According to r2SCAN+rVV10, RuNb2O7 in P63/mmc, No. 194 has a formation energy of -2.20 eV per atom. According to r2SCAN+U, Li10Ni4GeO11 in P-1, No. 2 has a formation energy of -1.77 eV per atom. According to r2SCAN, TiMoMn2 in Fm-3m, No. 225 has a bulk modulus of 245 GPa. According to r2SCAN+U, In2CrO3 in P63/mcm, No. 193 has a largest atomic moment of 2.49 μB, a magnetisation of 0.28 T, a size of the spin polarisation at Fermi level of 59 % and a lead of parallel spins over the best other order of 31 meV per magnetic atom. According to r2SCAN+U, nickel(II) metavanadate in P42/mnm, No. 136 has a volume of 9.8 Å³ per atom. When NiV2O6 (P-1) is measured, the volume is 10.88 Å³/atom (diffraction). At the r2SCAN level, Fe3CoN in P4/mmm, No. 123 shows a bulk modulus of 199 GPa. According to r2SCAN, Mo5Si2 in C2/c, No. 15 has a formation energy of -0.31 eV per atom. At the r2SCAN+U level, LaMnHfO5 in Cc, No. 9 shows a calculated least direct gap of 1.24 eV.